First-principles data

[DFT-LDA] monoclinic Ni2Pd3Co in #12, -4.5% uniaxial strain along [001], other dimensions held: net moment = 0.67 μB/atom
[DFT (PBEsol)] monoclinic GaInO3 in #8, +1.5% uniaxial strain along [010], other dimensions held: mean distance to the nearest neighbour = 1.946 Å, shortest distance from O to its first shell of neighbours = 1.856 Å, longest distance from O to its first shell of neighbours = 2.208 Å
[PBEsol+D3(BJ)] Ga5AlP6 in C222, +2.4% biaxial strain in the (001) plane, other dimensions held: theoretical smallest direct gap = 1.429 eV
[vdW-DF] layered MnLi2O3 in #12, -1.5% biaxial strain in the (001) plane: net moment = 0.00 μB/atom
[MACE-MPA-0 (machine-learned potential)] rhombohedral CdPbSSe in #160: lowest optical phonon at the zone centre (negative if imaginary) = 52.47 cm⁻¹
[PW91] MgCdMnO3 in P3m1, on the lattice of MgCdZnO3: density of states within about 0.4 eV of the Fermi level = 0.092 states/eV per atom, spin polarisation near the Fermi level = 60.33 %, largest spin moment on one atom = 4.454 μB
[DFT (PBEsol)] YAlO3 in Imma: mean electron mass = 0.78 m_e
[revPBE+D3(BJ)] rhombohedral Al2AsSb in #160, +2.4% biaxial strain in the (10-10) plane, other dimensions held: theoretical smallest direct gap = 0.392 eV
[DFT (PBE)] trigonal MgSiN2 in #156 (remark: doubtful): hole mass (harmonic mean over directions) = 0.966 m_e
[PBE+D3(BJ)] trigonal Sn3HfS2Se6 in #156: lattice constant a = 3.768 Å, lattice constant c = 23.98 Å, density = 6.039 g/cm³, mean distance to the nearest neighbour = 2.668 Å
[HSE06 hybrid DFT] cubic Sn5Si3 in #215: theoretical smallest direct gap = 0.260 eV
[DFT (PBEsol)] trigonal Sb2AlP2As in #156 (remark: doubtful: it relaxed to a cell whose proportions differ from the given one's by over 8%): volume = 27.6 Å³/atom
[r2SCAN meta-GGA] rhombohedral Cs2FCl in #166, +2.4% biaxial strain in the (0001) plane, other dimensions held: mean distance to the nearest neighbour = 3.215 Å, shortest distance from Cl to its first shell of neighbours = 3.477 Å, longest distance from Cl to its first shell of neighbours = 3.477 Å
[Stillinger-Weber (force field)] cubic Zn4Te3S in #215: volume = 26.1 Å³/atom
[PBE+D3(BJ)] trigonal HgCdTe2 in #156, +0.5% biaxial strain in the (0001) plane: theoretical band gap = 0.00 eV
[DFT-LDA] HfTi2O6 in P-3m1, on the lattice of HfZr2O6: mean electron mass = 1.62 m_e
[DFT (PBEsol)] Ba2LaTaO6 in R-3, -1% biaxial strain in the (0001) plane: volume = 15.8 Å³/atom
[PET-OMat-S+D3(BJ) (machine-learned potential)] MgB2Br8 in P-3m1, at 4 GPa: volume = 22.9 Å³/atom
[DFT (PBEsol)] orthorhombic InS: lattice constant a = 4.376 Å, lattice constant b = 10.68 Å, lattice constant c = 3.950 Å, density = 5.283 g/cm³, mean distance to the nearest neighbour = 2.517 Å; vs expt.: a = 4.451, b = 10.65, c = 3.946 Å (orthorhombic, single crystal, 275 K, single-crystal X-ray diffraction, on the paper's own axes), density 5.18 g/cm³
[SevenNet-l3i5 (machine-learned potential)] trigonal ZnCdMgO3 in #156: energy of formation = -1.65 eV/atom
[MACE-MPA-0+D3(BJ) (machine-learned potential)] monoclinic HfSeTe in #10, -2.4% uniaxial strain along [100]: energy relative to the unstrained cell = 1.990 meV/atom, uniaxial stress, positive in tension = -1.048 GPa
[Stillinger-Weber (force field)] orthorhombic Hg2Cd5SeTe6 in #44, +1% biaxial strain in the (001) plane: energy relative to the unstrained cell = 1.233 meV/atom, mean in-plane stress, positive in tension = 0.598 GPa
[HSE06@PBE] orthorhombic MoWO6 in #25, +1.5% uniaxial strain along [100]: theoretical smallest direct gap = 2.364 eV
[DFT (PBE)] Cu in Fm-3m, +2.4% uniaxial strain along [111]: volume = 12.0 Å³/atom; vs expt.: unstrained Cu (Fm-3m): volume 11.81 Å³/atom (diffraction)
[DFT-LDA] tetragonal Al3Ni2Co in #123 (remark: doubtful): volume = 11.3 Å³/atom
[WC] CdIn2Se4 in C2 (remark: doubtful: it includes the strain energy of another functional's geometry): energy relative to the I-42m order = 0.279 meV/atom
[DFT (PBE)] monoclinic ZnMgSi2N4 in #7, +1% biaxial strain in the (001) plane: mean electron mass = 0.33 m_e
[r2SCAN meta-GGA] monoclinic InKP2Te7 in #5: density of states within about 0.4 eV of the Fermi level = 0.288 states/eV per atom
[DFT (PBEsol)] hexagonal CdSe in #186, on the lattice of CdS: mean distance to the nearest neighbour = 2.519 Å, mean distance from the Se site to its 4 nearest neighbours = 2.519 Å
[r2SCAN meta-GGA] face-centered cubic Co: density of states within about 0.2 eV of the Fermi level = 0.646 states/eV per atom, mean Fermi velocity = 5.391 10⁵ m/s, spin polarisation near the Fermi level = -60.79 %, largest spin moment on one atom = 1.879 μB; vs expt.: Co (cubic close-packed (fcc), nanocrystalline, Fm-3m): ordered moment 1.8 μB (film, 21.6 nm, for Co, 300 K, SQUID magnetometry)
[DFT (PBEsol)] VMoN2 in P-3m1, -1.2% biaxial strain in the (0001) plane: volume = 9.0 Å³/atom
[DFT (PBE)] cubic Si3N4 (remark: without LO-TO splitting): top optical phonon = 937 cm-1; vs expt.: Si3N4 (P63/m): highest zone-centre phonon 1047 cm⁻¹ (Raman)